wurtzite GaP [P63mc], +5.4% shear strain between [0001] and [11-20] by r²SCAN => static k value 11.2 [lab value: unstrained GaP (zincblende, F-43m): static permittivity 11.1 (298 K)]
GaAlN$_2$ [P3m1], -0.5% biaxial strain parallel to (0001) by PBEsol => ΔE vs. the undeformed cell 0.817 meV per atom, average in-plane stress (σ$_{xx}$ + σ$_{yy}$)/2 (tensile > 0) -2.272 GPa
CaInAs [P6$_3$/mmc], using the CaAgAs cell parameters by LDA (remark: doubtful) => N(E) within ~0.2 eV of E$_F$ 0.484 states/eV per atom
W$_2$PtNi [Pmmm], +1% biaxial strain parallel to (001) by PET-OMat-S (machine-learned potential) => atomic volume 14.8 Å^3/atom
HfRhGe [P$\bar{6}$2m], pressure: 6 GPa by PET-OMat-S (machine-learned potential) => atomic volume 16.1 Å^3/atom
MgZn$_2$S$_3$ [P3m1], +2% biaxial strain parallel to (0001) by PBE0 => calculated electronic band gap 4.25 eV
CoPt [Pm$\bar{3}$m] by WC => atomic volume 13.2 Å^3/atom [lab value: CoPt (P4/mmm): volume 13.34 Å³/atom (diffraction)]
GaAl$_3$O$_6$ [R3] by PBEsol => calculated electronic band gap 4.77 eV [lab value: GaAl3O6 (alloy, R-3c): band gap 7.88 eV (film, XPS energy-loss onset)]
CrBaKO3 [Cmce] by PBE+U => maximum local spin moment 2.970 Bohr magnetons
RuCo$_2$Ni$_2$Si$_{10}$ [I4mm], pressure: 12 GPa by PBEsol => atomic volume 12.4 Å^3/atom
AgCo$_2$ [P$\bar{3}$m1] by PBE => bulk modulus B$_0$ 146 GPa
Fe$_2$PBr [P3m1] by LDA (remark: not the ground state) => magnetic moment per atom 0.01 μB per atom
AlTiSc2O6 [P4/mmm] by SevenNet-l3i5 (machine-learned potential) => formation energy per atom -2.74 eV/atom
zinc-blende gallium nitride by HSEsol => calculated E$_g$^dir 2.746 eV [lab value: band gap 3.3 eV (zincblende, 0 K, direct)]
CaMgCo2Al8 [Cmmm], +2% biaxial strain in the (001) plane by r²SCAN => N(E) within ~0.4 eV of E$_F$ 0.254 states/eV per atom
PbSrHfSnO$_6$ [Pmmm], pressure: 3 GPa by PBE => atomic volume 13.9 Å^3/atom
Na$_8$Ti$_3$SnO$_{12}$ [C2], pressure: 4 GPa by r²SCAN+D3(BJ) => calculated electronic band gap 3.60 eV
CdHgV2O7 [C2] by r²SCANh => calculated E$_g$^dir 3.474 eV
Ge2SbGaTe5 [P3m1], +1.5% biaxial strain in the (0001) plane by LDA+SOC (remark: doubtful) => N(E) within ~0.2 eV of E$_F$ 0.297 states/eV per atom
Ru$_3$Cu [Pmm2] by r²SCAN => atomic volume 13.2 Å^3/atom
Sn3Ge5 [P3m1], -1% biaxial strain in the (0001) plane by PBE => atomic volume 28.2 Å^3/atom
Li$_2$NbVF$_6$ [R3], +1.12% shear deformation between [0001] and [11$\bar{2}$0] by r²SCAN (remark: doubtful) => effective mass of electrons 5.57 m_0
Ni3In2Sb2 [Cm] by optB86b-vdW => N(E) within ~0.2 eV of E$_F$ 0.462 states/eV per atom
NaLiO$_2$ [P6$_3$/mmc] by HSE06@PBE => calculated electronic band gap 4.37 eV
B$_6$N$_5$P [P$\bar{6}$m2] by PBE+D3(BJ) => directional harmonic mean hole mass ⟨1/m$_h$*⟩⁻¹ 0.103 m_0
SnGeO$_4$ [P2$_1$/c], +1% equibiaxial strain in (001), other strain components zero by HSE06@PBE => calculated E$_g$^dir 2.619 eV
Bi$_2$RuFeO$_6$ [R3], +2% equibiaxial strain in (0001), other strain components zero by PBE => spin polarisation near the Fermi level 29.25 %, maximum local spin moment 3.600 Bohr magnetons
NaLiNb$_2$O$_6$ [R3] by PBE => effective mass of electrons 1.27 m_0
TaNb$_4$C$_5$ [P$\bar{6}$m2] by PET-OMAD-S (machine-learned potential) => elastic constant C$_{44}$ 72.60 GPa
Ag2Nb3S6Te [Amm2], -1.5% biaxial strain in the (001) plane by PET-OMAD-S (machine-learned potential) => ΔE vs. the undeformed cell 5.252 meV per atom, average in-plane stress (σ$_{xx}$ + σ$_{yy}$)/2 (tensile > 0) -3.062 GPa
delta-GaSe [P63mc], +1% uniaxial strain along [11-20], other dimensions held by LDA => directional harmonic mean hole mass ⟨1/m$_h$*⟩⁻¹ 0.195 m_0 [lab value: GaSe (P63mc): hole mass 1.33 m_e (film, 2 layers, in the basal plane, room-temperature ARPES)]
AlWRu [I4mm], pressure: 16 GPa by PBE+rVV10L => atomic volume 13.6 Å^3/atom